DFT-PBE run on CeSF (P4/nmm) finished: volume = 18.4 Å³ per atom [experimental value: volume = 18.58 Å³/atom (diffraction)]
DFT (r2SCAN) run on LiEu₂SbO₆ (R3) finished: volume = 12.5 Å³ per atom
DFT (r2SCAN) run on LiMnO₂ (I4̄2d) finished: volume = 10.0 Å³ per atom [experimental value: LiMnO2 (Pmmn): volume = 9.26 Å³/atom (diffraction)]
DFT-PBE run on ZnNiMnO₄ (Imma) finished: volume = 10.3 Å³ per atom
DFT (r2SCAN) run on RbAuF₄ (Pm3̄m) finished: volume = 26.8 Å³ per atom [experimental value: RbAuF4 (I4/mcm): volume = 18.86 Å³/atom (diffraction)]
hybrid DFT (HSE06) run on LiBF₄ (I4₁/amd) finished: volume = 10.2 Å³ per atom [experimental value: LiBF4 (P3121): volume = 12.67 Å³/atom (200 K, diffraction)]
DFT (r2SCAN) run on Sc2Ni2Ge (Immm) finished: volume = 15.7 Å³ per atom
r²SCAN+rVV10 run on Ta8W3Re5S2 (P4mm) finished: volume = 16.4 Å³ per atom
r²SCAN+rVV10 run on Cs4BiMgCl3 (P4/nmm) finished: volume = 40.9 Å³ per atom
DFT (r2SCAN) run on Ca₇La₂Os (P2₁/m) finished: volume = 40.9 Å³ per atom
DFT (r2SCAN) run on Ti₂MnFeCo₄ (P4mm) finished: volume = 12.5 Å³ per atom
r²SCAN+rVV10 run on IrVO₄ (P2₁) finished: volume = 9.9 Å³ per atom